formula  space group  case  functional  remark  result  expt.
MgPb2S2Se  I4/mmm  -  PET-OMAD-S (machine-learned potential)  without LO-TO splitting  highest phonon wavenumber at q = 0 (without LO–TO splitting) 264 cm-1  -
cadmium chloride  P3m1  -  rVV10  without LO-TO splitting  highest phonon wavenumber at q = 0 (without LO–TO splitting) 232 cm-1  -
Rh3P2  P-4m2  -  BEEF-vdW  -  E_f -0.66 eV atom⁻¹  -
Hf2PdSi2  Immm  -  DFT-HSE06  -  calculated bandgap 0.00 eV  -
tetragonal lead titanate  -  -2% axial strain in the [100] direction  DFT-r2SCAN  -  calculated lowest direct bandgap 3.248 eV  -
NaO2Cl  C2/c  -  DFT-r2SCAN  -  lattice parameter a 6.516 Å; length of lattice vector b 6.385 Å; c-axis length 6.431 Å; density ρ 2.550 g/cm³; average distance from each atom to its closest neighbor 1.778 Å; lattice parameter β (conventional cell) 118.3 °  b = 6.442 Å (diffraction, on the paper's own axes), density = 2.468 g/cm³
Cu2SnS3  Imm2  -  DFT-HSE06  -  average volume per atom 20.4 Å³ per atom  Cu2SnS3 (Cc): volume = 20.11 Å³/atom (diffraction)
Ti3Nb3C4Si2  P3m1  -  DFT-HSE06  -  calculated bandgap 0.00 eV  -